Simulation summary

| Formula | Symmetry | System | experimental value | Functional | Atomic volume [Å3/atom] |
|---|---|---|---|---|---|
| NbW3 | #225 | - | - | DFT (PBEsol) | 16 |
| GeSi3 | #42 | - | - | GFN1-xTB (tight binding) | 24 |
| cubic BN | - | +2% biaxial strain parallel to (001) | unstrained BN (F-43m): volume 5.91 Å³/atom (diffraction) | DFT (PBEsol) | 6 |
| W | #229 | - | volume 15.85 Å³/atom (298 K, diffraction) | AM05 | 16 |